Computed values

When a (100)-oriented surface of manganese phosphide in Pnma (film 5.1 angstroms in thickness) is calculated with PBEsol, the net moment is 1.07 μB per atom.

We ran PBE on CoNb4P in P4/mcc and found that its lattice constant a is 6.133 Å and its lattice constant c is 5.012 Å. Experimentally, CoNb4P (P4/mcc) has a = 6.118, c = 4.996 Å (diffraction).

We ran r2SCAN+rVV10 on substitutional Fe on the Si site (site 6 of 7) in SnSi7C6Ge2 in Pm (Fe doping level: 14.3%) and found that its density of states within about 0.4 eV of the Fermi level is 0.131 states/eV per atom and its spin polarisation near the Fermi level is 8.94 %.

When Ga substituting for Mg in MgZnSiGeO6 in R3 (1 in 4) is calculated with PET-OMat-S+D3(BJ) (machine-learned potential), the substitution energy is 3.59 eV.

When the (100) surface of β-Ga2O3 in C2/m (12.1 Å film) is calculated with PBE0@PBE, the electron affinity is 4.33 eV. In experiments on the (100) surface of Ga2O3 (C2/m), the electron affinity is 4 eV (single crystal, (100) face, photoemission spectroscopy).

When the (100) surface of ZrO2 in Pca21 (8.0 Å film) is calculated with HSE06@PBE, the electron affinity is 2.75 eV. As measured, ZrO2 (phase not stated) has an electron affinity of 2.4 eV.

When a (11-20)-oriented surface of Al2NP in P3m1 (film 3.5 angstroms in thickness) is calculated with revPBE, the ionization potential is 5.63 eV.

We ran PBE on a (10-11)-oriented surface of titania in P3121 (film 7.8 angstroms in thickness) and found that its electron affinity is 4.50 eV. In the lab, TiO2 (phase not stated) shows an electron affinity of 3.9 eV.

We ran PBE on Al5AuW2 in P4/mmm and found that its density of states within about 0.4 eV of the Fermi level is 0.290 states/eV per atom.

We ran rev-vdW-DF2 on a sheet of monoclinic InSe in C2/m (3 layers) and found that its cleavage energy is 0.42 J/m².

We ran PBE on a neutral N interstitial in WMo2C3 in P-6m2 (24-atom cell) and found that its density of states within about 0.4 eV of the Fermi level is 0.188 states/eV per atom.

When a (010)-oriented surface of lanthanum yttrium oxide in P21/m (film 3.8 angstroms in thickness) is calculated with r²SCAN, the ionization potential is 4.80 eV.

We ran revPBE+D3(BJ) on a (110)-oriented surface of rock-salt indium(III) nitride (film 6.6 angstroms in thickness) (remark: doubtful: it includes the strain energy of another functional's geometry) and found that its surface energy is 2.01 J/m².

We ran PBE on a 2D slab of Zn2MnMgCl8 and found that its mean distance to the nearest neighbour is 2.502 Å, its height between the outermost atoms is 2.762 Å, its lattice constant a is 7.285 Å, its lattice constant b is 12.63 Å, its mean distance from Mn to its 6 nearest neighbours is 2.538 Å and its mean distance from Mg to its 6 nearest neighbours is 2.523 Å.

When BiSnCuAu in P3m1 is calculated with PET-OMat-S (machine-learned potential), the elastic constant C44 is 18.32 GPa, the Poisson's ratio (Hill average) is 0.396, the longitudinal speed of sound in a polycrystal is 2.911 km/s, the transverse speed of sound in a polycrystal is 1.207 km/s and the elastic Debye temperature is 143.1 K.

We ran r²SCAN on B substituting for C (site 2 of 3) in Ta4NbC5 in R-3m (20% B) and found that its density of states within about 0.4 eV of the Fermi level is 0.305 states/eV per atom.

When FePdSi2 in P21 is calculated with r²SCAN (remark: doubtful: it includes the strain energy of another functional's geometry), the energy of formation is -0.25 eV per atom.

We ran PBE+D3 on Mg4SiGe3N8 in P1 and found that its calculated band gap is 3.22 eV.

We ran PBEsol on a (010)-oriented surface of M'-lutetium tantalate (film 5.4 angstroms in thickness) and found that its mean distance to the nearest neighbour is 1.937 Å, its distance between the film's outermost nuclei is 4.506 Å and its shortest distance between two atoms is 1.840 Å.

When substitutional In on the Ag site in Al3CuAg in P3m1 (1 of 6 replaced) is calculated with PBEsol (remark: doubtful), the substitution energy is 1.54 eV.

When substitutional P on the N site in Mo2Ti2CN in I-4m2 (1 of 5 replaced) is calculated with PBEsol, the lattice constant a is 4.261 Å, the lattice constant c is 8.499 Å, the mean distance from the doped site to its 6 nearest neighbours is 2.302 Å and the change in volume per atom is 3.907 %.

We ran HSE06@PBE on Al2In3As4Sb in P1 and found that its calculated band gap is 1.00 eV.

We ran r²SCAN on a (100)-oriented surface of BiInAg in Imm2 (film 6.4 angstroms in thickness) and found that its work function is 3.88 eV.

We ran PET-OMat-S (machine-learned potential) on SbAs3 in R-3m and found that its volume is 25.0 Å³ per atom.